Computed values

* Sr2GeS4 (P21/m): DFT-r2SCAN mean atomic volume 25.4 Å³ per atom
* Au2 Ba1 H2 S2 Sr1 (P4mm): PET-MAD-S 1.6 (machine-learned potential) (remark: without LO-TO splitting) highest Γ-point phonon frequency 896 cm⁻¹
* Hf2 S2 Se1 Te1 (Cm), Cm order with 30% unlike pairs: r²SCAN+rVV10 theoretical density 6.803 g/cm³, nearest-neighbor distance averaged over all atoms 2.608 angstrom, cell length a 12.61 angstrom, cell length b 7.282 angstrom, c lattice constant 7.945 angstrom, conventional unit cell angle β 122.8 °
* Hf5 Se4 (I4/m): DFT-r2SCAN DOS within ~0.2 eV of EF 0.423 states/eV per atom
* selenium (Pm-3m), at 1.5 GPa: DFT-PBEsol mean atomic volume 21.2 Å³ per atom [experiment: Se (P21/c) at ambient pressure: volume = 30.28 Å³/atom (diffraction)]
* Co1 Cu2 Ti4 (R-3m): SevenNet-0 (machine-learned potential) (remark: without LO-TO splitting) highest Γ-point phonon frequency 246 cm⁻¹
* Ni1 Sc5 (C2/m), at 4 GPa: DFT-r2SCAN maximum first-shell Sc–neighbour separation r_max 3.728 angstrom, volumetric change -5.694 %
* Ba1 Bi2 O4 (Cmcm): MACE-MPA-0 (machine-learned potential) mean atomic volume 18.0 Å³ per atom
* C5H4N2O2 (P21/m): PET-OMat-S+D3(BJ) (machine-learned potential) mean atomic volume 9.8 Å³ per atom [experiment: volume = 10.17 Å³/atom (293 K, diffraction)]
* NpNi2Si2 (I4/mmm): PBEsol+SOC DOS within ~0.4 eV of EF 1.483 states/eV per atom, largest atomic spin magnetic moment 2.964 μB, magnitude of the largest atomic orbital magnetic moment 2.946 μB
* arsenic(III) sulfide (P-1), +1.5% uniaxial strain along [010]: GLLB-SC theoretical E_gap 3.27 eV [experiment: unstrained As2S3 (amorphous): optical gap = 2.32 eV (298 K, Tauc gap)]
* GdNbO4 (C2/c): SevenNet-0 (machine-learned potential) mean atomic volume 13.1 Å³ per atom